First-principles data

Formula  Symmetry  Case  experiment  Method  Remark  Result
Mn6N  P-31m, No. 162  +0.8% isotropic strain within the (0001) plane  -  r2SCAN meta-GGA  -  (0001) out-of-plane strain -0.678 %
Cs2NaAlH6  Fm-3m, No. 225  -  -  HSE06 hybrid DFT  -  calculated VBM–CBM gap 3.16 eV
Sn4SiGe3  Pmm2, No. 25  +2.25% [001]/[100] shear strain  -  DFT (PBEsol)  -  lowest zone-centre optic mode frequency (negative when imaginary) 29.82 cm-1
Cs2GeF4Br2  I4/mmm, No. 139  -  -  DFT (PBEsol)  -  mean atomic volume 28.5 A^3/atom
CsK2Cu3As2  R-3m, No. 166  2 GPa  -  r2SCAN meta-GGA  without LO-TO splitting  top zone-centre optical mode 302 cm-1
GaAl3N3P  Cm, No. 8  -  -  r2SCAN meta-GGA  -  unit-cell parameter a 12.17 Å; b lattice parameter 3.310 Å; unit-cell edge length c 5.738 Å; volumetric mass density 3.610 g cm⁻³; ⟨d_NN⟩ 1.961 Å; conventional unit cell angle β 117.1 deg
Al4P2AsSb  Amm2  -1.5% biaxial strain in the (001) plane  -  r2SCAN meta-GGA  -  calculated VBM–CBM gap 0.53 eV
HfO2  P42/nmc  +1% uniaxial strain along [110]  unstrained HfO2 (P21/c): volume 11.53 Å³/atom (diffraction)  r2SCAN meta-GGA  -  mean atomic volume 11.2 A^3/atom